First-principles data

Task: estimate the PBEsol result for yttrium tantalate (YTaO4) [P-4m2, tetragonal] (at 4 GPa).
Answer: volume per atom 11.0 Å3/atom
When YTaO4 (P2/c) at ambient pressure is measured, the volume is 12.21 Å³/atom (diffraction).